| Compound | Symmetry | System | Method | Remark | ω_max(Γ) [1/cm] | observed |
|---|---|---|---|---|---|---|
| YRuZn2 | I4/mmm | - | PET-OMAD-S (machine-learned potential) | without LO-TO splitting | 240 | - |
| Cd2Zn2SeS3 | C2 | - | hybrid DFT (HSE06) | without LO-TO splitting | 303 | - |
| CaZr2Pd2 | I4/mmm | - | hybrid DFT (HSE06) | without LO-TO splitting | 212 | - |
| Sc3In2Al2N7 | R-3m | +1% (0001) biaxial strain | hybrid DFT (HSE06) | without LO-TO splitting | 721 | - |
| NbMoSi4 | C2/m | at 4.5 GPa | DFT (r2SCAN) | without LO-TO splitting | 407 | - |
| LaAg5 | P6/mmm | - | optB88-vdW | without LO-TO splitting | 216 | - |
| alpha-diplatinum silicide | - | +1.2% (100) biaxial strain | hybrid DFT (HSE06) | without LO-TO splitting | 326 | - |
| Ca4BiTe2Br | I4/mmm | - | MACE-MPA-0 (machine-learned potential) | without LO-TO splitting | 167 | - |
| MgWSe4 | P2/c | - | PET-OMAD-S (machine-learned potential) | without LO-TO splitting | 264 | - |
| AlB2-type calcium disilicide | P6/mmm | at 10 GPa | MACE-MPA-0 (machine-learned potential) | without LO-TO splitting | 458 | CaSi2 (layered Zintl phase, R-3m) at ambient pressure: highest zone-centre phonon 415 cm⁻¹ (powder, Raman spectroscopy) |
| ZrRhP | F-43m | - | DFT (PBEsol) | without LO-TO splitting | 259 | - |
| Ba2TlTaO6 | Fm-3m | at the lattice parameters of Ra2TlTaO6 | DFT (PBEsol) | without LO-TO splitting | 770 | - |
| KTlTeSe4 | Cm | +1.6% (001) biaxial strain | DFT (r2SCAN) | without LO-TO splitting | 257 | - |
| VNi5 | C2/m | - | hybrid DFT (HSE06) | without LO-TO splitting | 283 | - |
| In2CF2 | P-3m1 | - | DFT (LDA) | without LO-TO splitting | 462 | - |
| Cd2GeSiAs4 | I-4 | - | SG4 | without LO-TO splitting | 377 | - |
| SnSi6C | P-42m | - | MACE-MPA-0 (machine-learned potential) | without LO-TO splitting | 464 | - |
| tetragonal silicon disulfide | I-42d | - | DFT (PBEsol) | without LO-TO splitting | 541 | SiS2 (bulk chain structure of edge-sharing tetrahedra, Ibam): highest zone-centre phonon 630 cm⁻¹ (Raman) |
| CsPbO6I | P312 | at the lattice parameters of CsGeO6I | DFT (r2SCAN) | without LO-TO splitting | 725 | - |
| Mg3Zr2TiN6 | C2/m | - | MACE-MPA-0 (machine-learned potential) | without LO-TO splitting | 603 | - |
| wurtzite cadmium sulphide | P6_3mc | -2.25% strain along [1-100], no Poisson relaxation | hybrid DFT (HSE06) | without LO-TO splitting | 305 | CdS (F-43m): highest zone-centre phonon 246 cm⁻¹ (film, 4.1 nm, 100 K, in situ resonant Raman) |
| WPtNi | P4/nmm | - | hybrid DFT (HSE06) | doubtful: the run may have ended in a false, metastable or unconverged electronic or spin state; without LO-TO splitting | 257 | - |
| CsIBr6 | R-3m | - | SevenNet-l3i5 (machine-learned potential) | without LO-TO splitting | 145 | - |
| ZnY2ScN | P4/mmm | - | DFT (PBEsol) | without LO-TO splitting | 472 | - |